First-principles data

rhombohedral Zn₃Mg₂Se₄Te [R3m, rhombohedral], -1.2% uniaxial strain parallel to [11̄00] by PBEsol -> E_strained − E_unstrained 0.668 meV/atom, uniaxial stress (tension positive) -0.710 GPa
WCr2 [Fd-3m] by PBEsol -> E_f 0.06 eV atom⁻¹
orthorhombic sulphur (S) [Cmcm, orthorhombic], at 8 GPa by HSE06+D3 -> frequency of the lowest Γ-point optical mode (negative values denote imaginary frequencies) 72.27 1/cm
tetragonal Cu₂NiCo [I4̄m2, tetragonal] by r2SCAN -> density of states N(E) averaged over approximately EF ± 0.2 eV 0.941 states/eV per atom, mean Fermi speed 2.770 10⁵ m/s, spin polarisation in the vicinity of the Fermi level -67.63 %, maximum site-projected spin moment 1.945 μB
rhombohedral ordered In₀.₅Ga₀.₅N [R3m, rhombohedral], (0001)-plane biaxial strain: +1% by PBEsol -> average volume per atom 13.6 Å³ per atom
tetragonal Co₃GeAl₂ [P4/mmm, tetragonal] by PBEsol -> elastic modulus C13 149.8 GPa, elastic modulus C33 265.9 GPa, elastic modulus C44 110.6 GPa, maximum site-projected spin moment 0.545 μB, VRH Poisson's ratio 0.303, longitudinal wave speed cL in a polycrystal 6.469 km s⁻¹
monoclinic silicon (Si) [P2₁/m, monoclinic], at 8 GPa by modified Tersoff (force field) -> average volume per atom 19.2 Å³ per atom; vs observed: Si (Fd-3m) at ambient pressure: volume = 20.02 Å³/atom (diffraction)
hexagonal Ti₂GeN [P6₃/mmc, hexagonal] by optB88-vdW -> average volume per atom 13.1 Å³ per atom
tetragonal PtSr₂Se [P4/mmm, tetragonal] by PBEsol -> average volume per atom 28.9 Å³ per atom
In2Bi [P63/mmc] by r2SCAN+SOC -> average volume per atom 29.3 Å³ per atom
trigonal Ti₆O [P3̄1m, trigonal], (112̄0)-plane biaxial strain: -2% by HSE06 -> average volume per atom 14.7 Å³ per atom; vs observed: unstrained Ti6O (P-31m): volume = 15.43 Å³/atom (diffraction)
tetragonal CaKAs [P4/nmm, tetragonal] by r2SCAN -> unit cell dimension a 5.110 Å, lattice parameter c 7.679 Å, density 2.552 g cm⁻³, average distance from each atom to its closest neighbor 3.072 Å
tetragonal CdPtW [P4/nmm, tetragonal] by MACE-MPA-0 (machine-learned potential) -> bulk elastic modulus 141 GPa
orthorhombic ordered Ba₂Sb₀.₅P₀.₅ [Cmcm, orthorhombic] by HSE06 (remark: doubtful) -> density of states N(E) averaged over approximately EF ± 0.4 eV 0.392 states/eV per atom
tetragonal Ir₃CoLa₄Ge₄ [I4̄2m, tetragonal] by PBEsol+DMFT -> largest lasting magnetic moment of any d shell in the paramagnetic regime 0.725 μB, largest instantaneous d-shell magnetic moment 1.503 μB, quasiparticle mass enhancement 1.716
corundum-type V2O3 [R-3c] by r2SCAN -> average volume per atom 10.0 Å³ per atom; vs observed: volume = 9.88 Å³/atom (diffraction)
trigonal V₅Nb [P3̄m1, trigonal] by BEEF-vdW -> average volume per atom 14.3 Å³ per atom
MgCu2GeTe2Se2 [Fmm2] by evGW@r2SCAN -> calculated band gap Eg 0.60 eV
orthorhombic PtPdMg₂Sr₂Si₄ [C222, orthorhombic] by r2SCAN (remark: without LO-TO splitting) -> maximum zone-center phonon frequency (no LO-TO splitting) 393 1/cm
BAl6P6As [R3m] by PET-MAD-S 1.6 (machine-learned potential) -> E_f -0.55 eV atom⁻¹
rhombohedral Sn₅SSe₃Te [R3m, rhombohedral] by LDA -> average volume per atom 26.6 Å³ per atom
Fe4AlGe3 [Im-3m] by RPA@PBEsol (remark: doubtful: it includes the strain energy of another functional's geometry) -> E_f -0.02 eV atom⁻¹
NaCl-type mercury oxide by HSE06 -> average volume per atom 14.2 Å³ per atom; vs observed: HgO (Imm2): volume = 16.13 Å³/atom (diffraction)
trigonal Cd₃Mg₃Se₂Te₄ [P3m1, trigonal], (0001)-plane biaxial strain: -1% by LDA -> E_strained − E_unstrained 1.506 meV/atom, average in-plane stress (σxx + σyy)/2 (tensile > 0) -0.784 GPa
SrNaN [I4mm] by SCAN -> calculated minimum direct energy gap 1.074 eV
rhombohedral Al₃AuSc₂ [R3̄m, rhombohedral] by PBEsol -> ρ0λ within the basal plane 11.93 10⁻¹⁶ Ω m², c-axis resistivity–mean free path product 8.269 10⁻¹⁶ Ω m², VRH Poisson's ratio 0.238, longitudinal wave speed cL in a polycrystal 5.830 km s⁻¹, transverse sound velocity vt of the polycrystalline aggregate 3.421 km s⁻¹, θD^el 433.8 K
monoclinic SbGa₃Se₄TeS [Cm, monoclinic] by r2SCAN (remark: doubtful) -> hole effective mass mh* harmonically averaged over directions 1.171 m0
orthorhombic Ru₂GeSb [Pmc2₁, orthorhombic] by HSE06 -> density of states N(E) averaged over approximately EF ± 0.2 eV 0.187 states/eV per atom
orthorhombic Ge₂ZrTiO₈ [Cmm2, orthorhombic] by PBEsol -> θD^el 684.9 K
Pb3HgSn2S6 [C2/m] by PBEsol (remark: doubtful: the gap is so narrow that the bands may be inverted) -> effective mass of electrons 0.13 m0
Rb2Li2ThO4 [C2/m] by r2SCAN -> static relative permittivity 12.5
rhombohedral PbAs₂Te₄ [R3̄m, rhombohedral] by LDA -> frequency of the lowest Γ-point optical mode (negative values denote imaginary frequencies) 43.97 1/cm